Ti2CuGe4 in Cmcm by r²SCAN => rigidity modulus 81 GPa, Young modulus 198 GPa
Sn4Au4Ba3 in #71 by r²SCAN => rigidity modulus 18 GPa, Young modulus 49 GPa
In4Se3 in Pnnm by GGA-PBEsol => rigidity modulus 18 GPa, Young modulus 46 GPa; vs lab value: Young's modulus = 47 GPa (ultrasonic pulse-echo)
cerium(IV) germanate in #141 by r²SCAN => rigidity modulus 56 GPa, Young modulus 151 GPa